At the r2SCAN level, Ti3Cu4 (space group I4/mmm) (+1% uniaxial strain along [001]) shows a calculated band gap of 0.00 eV.

According to PBEsol, tetragonal Sr$_{2}$HfS$_{4}$ (space group I4/mmm) (with the lattice vectors of Ba$_{2}$HfS$_{4}$) has a calculated band gap of 0.66 eV.

At the HISS level, monoclinic Sb$_{2}$S$_{3}$ (space group P2$_{1}$/c) shows a calculated band gap of 2.56 eV. As measured, Sb2S3 (orthorhombic, Pnma) has a band gap of 1.7 eV (300 K).

At the r2SCAN+rVV10 level, trigonal Zr$_{2}$Pt$_{2}$Se$_{7}$Te (space group P3m1) (+1.5% [1$\bar{1}$00] uniaxial strain) shows a calculated band gap of 0.00 eV.

At the r2SCAN level, orthorhombic SrGeO$_{2}$ (space group Pmmn) shows a calculated band gap of 2.21 eV.

According to PBEsol, monoclinic Sr$_{2}$GeSe$_{4}$ (space group P2$_{1}$/m) has a calculated band gap of 1.20 eV. Experimentally, Sr2GeSe4 (Ama2) has a band gap of 2.0 eV (optical).

According to PBEsol, cubic Sc$_{2}$RuIr (space group Fm$\bar{3}$m) has a calculated band gap of 0.00 eV.

According to DD-r2SCANH, monoclinic ScGaAl$_{2}$N$_{4}$ (space group P2/m) has a calculated band gap of 3.19 eV.

According to DD-r2SCANH, 4H-ZnS (space group P6$_{3}$mc) has a calculated band gap of 3.77 eV. As measured, it has a band gap of 3.85 eV (4H).

At the LDA level, monoclinic Cd$_{2}$ZnHgTe$_{4}$ (space group Pm) shows a calculated band gap of 0.32 eV.

At the LDA level, cubic ScIr$_{3}$ (space group Pm$\bar{3}$m) (with the lattice vectors of VIr$_{3}$) shows a calculated band gap of 0.00 eV.

At the HSE12s level, EuMn2Bi2 (space group P-3m1) (remark: not the ground state) shows a calculated band gap of 0.00 eV.